Computed values

* Sc8FeCu2 [C2/m]: MACE-MPA-0 (machine-learned potential) formation energy -0.1 eV atom⁻¹
* Ag6 Cu3 In2 [#12], lattice parameters set to Au<sub>3</sub>Ag<sub>6</sub>In<sub>2</sub> values: LDA calculated band gap E<sub>g</sub> 0.0 eV
* Ba1 Nb1 O3 [#221], at 12 GPa: r²SCAN B<sub>0</sub> 237 GPa
* Au1 F6 Ru1 [#166]: WC magnetic moment per atom 0.4 Bohr magnetons per atom
* In2AlAsSb2 [F222], on the lattice of In2AlPSb2: GGA-PBEsol average nearest-neighbour interatomic distance 2.764 Å, average distance from the As site to its 4 nearest neighbors 2.772 Å
* CaZn2O3 [Immm], at 15 GPa: HSE maximum first-shell bond length around oxygen 2.053 Å, (V − V<sub>0</sub>)/V<sub>0</sub> -9.010 %
* Al3 Ir1 Sc1 Sn2 Y2 [#38]: HSE calculated band gap E<sub>g</sub> 0.0 eV
* Hf1 N8 Si5 [#216]: SevenNet-0+D3(BJ) (machine-learned potential) wavenumber of the lowest-lying optical phonon at the Brillouin zone centre (negative if imaginary) 179.5 cm-1
* Cs2 F6 Pd1 [#225]: HSE average volume per atom 21 Å³/atom [observed: volume = 20.25 Å³/atom (diffraction)]
* Mo1 N4 Zr4 [#87], under biaxial strain of +0.75% in the (001) plane: MS-PBEl average volume per atom 13 Å³/atom
* Bi1 Cs3 Cu1 Rb2 Sb1 [#160], at 2 GPa: BEEF-vdW electron effective mass m* 0.19 m_e
* titanium(IV) selenide (TiSe<sub>2</sub>) [#166], under biaxial strain of +2.4% in the (0001) plane: SOGGA average electron speed at the Fermi level 3.344 10⁵ m/s
* NaLiGe2Cl6 [R3]: GGA-PBEsol (remark: doubtful) average volume per atom 25 Å³/atom
* Cu1 Sn6 Te2 [#189]: r²SCAN average DOS within approximately ±0.2 eV of the Fermi level 0.468 states/eV per atom
* Sc3TiSn2N2 [P3m1]: mBEEF (remark: doubtful: it includes the strain energy of another functional's geometry) formation energy -1.3 eV atom⁻¹
* Pt1 Se2 Te2 Zr1 [#164]: vdW-DF3-opt1 (remark: doubtful: it includes the strain energy of another functional's geometry) formation energy -0.8 eV atom⁻¹
* Re3 Se2 Te4 [#156]: r2SCAN+D3(BJ) average DOS within approximately ±0.2 eV of the Fermi level 0.854 states/eV per atom
* Nb1 O8 Ti1 V2 [#10], at 7.5 GPa: r²SCAN magnetic moment per atom 0.2 Bohr magnetons per atom
* dimorphite (As4S3) [Pnma], at 0.5 GPa: HSE06+D3 maximum first-shell bond length around sulfur 2.236 Å, (V − V<sub>0</sub>)/V<sub>0</sub> -6.812 %
* Cu6 Ta1 Ti2 [#191], at 4.5 GPa: r²SCAN (V − V<sub>0</sub>)/V<sub>0</sub> -2.585 %
* Ca2 Ir4 Si3 Zn1 [#115]: r²SCAN B<sub>0</sub> 162 GPa
* ordered BaZn<sub>0.5</sub>Mg<sub>0.5</sub> [#44]: r²SCAN average DOS within approximately ±0.2 eV of the Fermi level 0.951 states/eV per atom, average electron speed at the Fermi level 3.624 10⁵ m/s
* PbH3BCl5NSi [P21/m]: r2SCAN+D3(BJ) hole effective mass (harmonic mean over directions) 3.238 m_e
* rhombohedral Bi [R-3m], +1% biaxial strain in the (10-10) plane: GGA-PBEsol calculated band gap E<sub>g</sub> 0.0 eV [observed: unstrained Bi (R-3m): smallest direct gap = 0.01 eV (0 K, L-point gap of a semimetal, indirect band overlap)]
* Ru1 Sb1 [#62], under biaxial strain of +0.8% in the (010) plane: r²SCAN average DOS within approximately ±0.2 eV of the Fermi level 0.885 states/eV per atom, total energy per atom referenced to zero strain 0.945 meV per atom, average in-plane stress (tensile positive) 0.994 GPa
* Co1 Ni5 Pt6 [#71]: EAM (force field) B<sub>0</sub> 217 GPa
* Co1 Rh6 Ta1 [#123]: r²SCAN average DOS within approximately ±0.2 eV of the Fermi level 0.829 states/eV per atom, electron spin polarization in an energy window around E<sub>F</sub> -19.33 %, largest single-site spin moment (m<sub>max</sub>) 2.267 μ_B
* Sc5MnPd4 [P4/mmm], spins ferromagnetic: GGA-PBEsol formation energy -0.7 eV atom⁻¹
* W1 Y2 [#139]: HSE wavenumber of the lowest-lying optical phonon at the Brillouin zone centre (negative if imaginary) 99.49 cm-1
* SrAg2GeS3Se [P2]: HSE energy relative to the P1 ordering 0.877 meV per atom
* Ge2Se3 [Pnma]: r2SCAN+rVV10 average volume per atom 24 Å³/atom
* Cr1 Fe3 Te4 [#215]: GGA-PBEsol magnetic moment per atom 0.9 Bohr magnetons per atom